tetragonal MnV2Zr (#123) by BEEF-vdW → formation energy 0.0 eV per atom
tetragonal ordered PbSe0.5S0.5 (#123), 1 + 1 superlattice by LDA → bulk modulus 62 GPa
RuSiTe4 (Pca21), 2 + 2 superlattice by r2SCAN → formation energy 0.0 eV per atom
MnPdAl2 (P4/mmm) by LAK (remark: doubtful) → formation energy -0.5 eV per atom
Sr4SbBiO (I4mm) by vdW-DF-cx → calculated band gap 1.2 eV
Ta2CSeTe, sheet, two layers, parallel, Te over C by r2SCAN+rVV10 (remark: doubtful) → work function 5.1 eV
CrSCl, two-dimensional crystal, two layers, turned 180°, Cl over Cl by rVV10 (remark: doubtful) → ionization energy 6.4 eV
monoclinic TiZrHf2Si4 (#6) by LDA (remark: doubtful: it includes the strain energy of another functional's geometry) → formation energy -0.9 eV per atom
Pt10CdIn (Cmmm), 1 + 1 superlattice by MS-PBEl (remark: doubtful: the average over energy may be far from the value at the Fermi level itself, and can even change the other way) → density of states within about 0.4 eV of the Fermi level 0.839 states/eV per atom
orthorhombic AlAu2 (#62) by HSE06 → calculated band gap 0.0 eV; vs expt.: AlAu2 (phase not stated): band gap 0 eV (metallic, no gap)
monoclinic PbThS3 (#11) by DD-r2SCANH → calculated band gap 2.0 eV
In4Sb (P-3m1) by r2SCAN (remark: doubtful: differences from other cells or methods may come from unequal k-meshes, smearings or other settings) → density of states within about 0.4 eV of the Fermi level 0.440 states/eV per atom
orthorhombic InSe (#58) by r2SCAN+D4 → hole mass (harmonic mean over directions) 0.386 m_e, median energy of the optical transitions 3.757 eV; vs expt.: InSe (gamma-rhombohedral, R3m): hole mass 0.17 m_e (along c, quoted measured value from earlier work)
orthorhombic SnCu4GeS2Te4 (#25), 1 + 1 superlattice by r2SCAN → formation energy -0.2 eV per atom
PtPdSi (P4/nmm) by PBEsol+DMFT → largest lasting moment of a d shell in the paramagnet 0.016 μB, largest instantaneous moment of a d shell 0.710 μB, mass enhancement of the quasiparticles 1.013
CeSnO4 (P4/mmm), 1 + 1 superlattice by MS-PBEl (remark: doubtful) → hole mass (harmonic mean over directions) 1.435 m_e
orthorhombic Cu2Ag (#63) by r2SCAN (remark: doubtful: it includes the strain energy of another functional's geometry) → formation energy 0.1 eV per atom
tetragonal Ga4Co3Mn (#123) by MS2 → calculated band gap 0.0 eV
trigonal Ba3SSe2 (#164) by HSE06 → lattice constant a 4.633 Å, lattice constant c 11.36 Å, density 4.735 g/cm³, mean distance to the nearest neighbour 3.265 Å, mean distance from Se to its 6 nearest neighbours 3.300 Å
monoclinic InHg2LiSe2S2 (#5), 1 + 1 superlattice by PBEsol → volume 26 Å³ per atom
orthorhombic ZnMgSrBaN (#25), 2 + 2 superlattice by EV93 → density of states within about 0.4 eV of the Fermi level 0.657 states/eV per atom
trigonal ordered AlSb0.5As0.5 (#164), 2 + 2 superlattice by r2SCAN → formation energy -0.1 eV per atom
Ti4InPb (Amm2), 1 + 1 superlattice by HSE06 → density of states within about 0.4 eV of the Fermi level 0.650 states/eV per atom
orthorhombic ordered ZrSi0.5Ge1.5 (#38) by BEEF-vdW → density of states within about 0.4 eV of the Fermi level 0.768 states/eV per atom